{"compound": "CsSc(SeO₃)₂", "space_group": "Pnma", "method": "PBEsol", "lattice constant a [Å]": 17.687, "b [Å]": 5.614, "unit-cell parameter c [Å]": 6.948, "lab value": "a = 17.48, b = 5.604, c = 6.992 Å (298 K, diffraction, on the paper's own axes)"}
{"compound": "rhombohedral perovskite cesium germanium chloride", "method": "rev-vdW-DF2", "lattice constant a [Å]": 7.572, "unit-cell parameter c [Å]": 9.379}
{"compound": "orthorhombic potassium thioantimonate", "method": "r2SCAN-L", "lattice constant a [Å]": 10.619, "b [Å]": 11.341, "unit-cell parameter c [Å]": 7.680, "lab value": "a = 10.731, b = 11.279, c = 7.709 Å (powder, 295 K, synchrotron X-ray diffraction, on the paper's own axes)"}
{"compound": "B20 osmium monosilicide", "method": "rVV10", "lattice constant a [Å]": 4.830, "lab value": "a = 4.729 Å (cubic)"}
{"compound": "orthorhombic sodium tetrafluoroborate", "method": "vdW-DF-cx", "lattice constant a [Å]": 6.921, "b [Å]": 6.265, "unit-cell parameter c [Å]": 6.926, "lab value": "a = 6.837, b = 6.262, c = 6.792 Å (diffraction, on the paper's own axes)"}
{"compound": "Sr₂(VO)₃(SeO₃)₅", "space_group": "Pnma", "method": "r²SCAN", "lattice constant a [Å]": 16.821, "b [Å]": 10.674, "unit-cell parameter c [Å]": 9.070, "lab value": "a = 16.921, b = 10.644, c = 9.059 Å (293 K, diffraction, on the paper's own axes)"}
{"compound": "HfRh", "space_group": "Pm-3m", "method": "HSE06+D3", "lattice constant a [Å]": 3.213, "lab value": "a = 3.227 Å (CsCl type, X-ray diffraction)"}
{"compound": "manganese orthosilicate olivine", "method": "r²SCAN", "lattice constant a [Å]": 10.535, "b [Å]": 6.250, "unit-cell parameter c [Å]": 4.893, "lab value": "a = 10.599, b = 6.253, c = 4.901 Å (neutron powder diffraction, on the paper's own axes)"}
{"compound": "GdAgGe", "space_group": "P6̄2m", "method": "optB88-vdW", "lattice constant a [Å]": 7.229, "unit-cell parameter c [Å]": 4.242, "lab value": "a = 7.165, c = 4.234 Å (diffraction)"}
{"compound": "niggliite (PtSn)", "method": "rev-vdW-DF2", "lattice constant a [Å]": 4.156, "unit-cell parameter c [Å]": 5.491, "lab value": "a = 4.103, c = 5.428 Å (NiAs type)"}
{"compound": "ErVO4", "space_group": "I41/amd", "method": "r2SCAN0", "lattice constant a [Å]": 7.021, "unit-cell parameter c [Å]": 6.202, "lab value": "a = 7.1, c = 6.28 Å (powder XRD)"}
{"compound": "hexagonal lithium iodate", "method": "revPBE", "lattice constant a [Å]": 5.677, "unit-cell parameter c [Å]": 5.572, "lab value": "a = 5.48, c = 5.17 Å (E2_3)"}
{"compound": "cubic zirconium(IV) nitride", "method": "rev-vdW-DF2", "lattice constant a [Å]": 6.748, "lab value": "a = 6.74 Å (cubic (c-Zr3N4))"}
{"compound": "perovskite potassium cobalt fluoride", "method": "vdW-DF2", "lattice constant a [Å]": 4.155, "lab value": "a = 4.069 Å (perovskite, 298 K, cubic or pseudocubic cell)"}
{"compound": "hexagonal copper(II) selenide", "method": "r2SCAN+D4", "lattice constant a [Å]": 3.968, "unit-cell parameter c [Å]": 17.251, "lab value": "a = 3.976, c = 17.243 Å (B18)"}
{"compound": "YB₄ (yttrium tetraboride)", "space_group": "P4/mbm", "method": "rVV10", "lattice constant a [Å]": 7.113, "unit-cell parameter c [Å]": 4.034, "lab value": "a = 7.099 Å (UB4 type, single crystal, 298 K)"}
{"compound": "NaBaP₃O₉", "space_group": "P2₁2₁2₁", "method": "r²SCAN", "lattice constant a [Å]": 5.773, "b [Å]": 11.090, "unit-cell parameter c [Å]": 12.320, "lab value": "a = 5.785, b = 11.055, c = 12.278 Å (diffraction, on the paper's own axes)"}
{"compound": "polydymite (trinickel tetrasulfide)", "method": "rVV10", "lattice constant a [Å]": 9.548, "lab value": "a = 9.48 Å"}
{"compound": "TbPO₄ (terbium phosphate)", "space_group": "I4₁/amd", "method": "RPBE", "lattice constant a [Å]": 7.097, "unit-cell parameter c [Å]": 6.113, "lab value": "a = 6.941, c = 6.07 Å (zircon)"}
{"compound": "EuVO₄ (europium orthovanadate)", "space_group": "I4₁/amd", "method": "revPBE+D3", "lattice constant a [Å]": 7.281, "unit-cell parameter c [Å]": 6.406, "lab value": "a = 7.21, c = 6.36 Å (powder XRD)"}
{"compound": "Gd3Ga5O12", "space_group": "Ia-3d", "method": "r2SCAN+D4", "lattice constant a [Å]": 12.343, "lab value": "a = 12.384 Å (garnet, single crystal, Czochralski grown, slightly Gd-rich)"}
{"compound": "NaH₃Se₂O₆ (sodium trihydrogen selenite)", "space_group": "P2₁/c", "method": "revPBE", "remark": "it relaxed far from the starting structure", "lattice constant a [Å]": 6.068, "b [Å]": 5.646, "unit-cell parameter c [Å]": 11.899, "angle between the a and c axes [deg]": 116.61}
{"compound": "Ca₁₀Ge₁₆B₆O₅₁", "space_group": "Pba2", "method": "B3LYP", "lattice constant a [Å]": 15.265, "b [Å]": 26.641, "unit-cell parameter c [Å]": 4.762}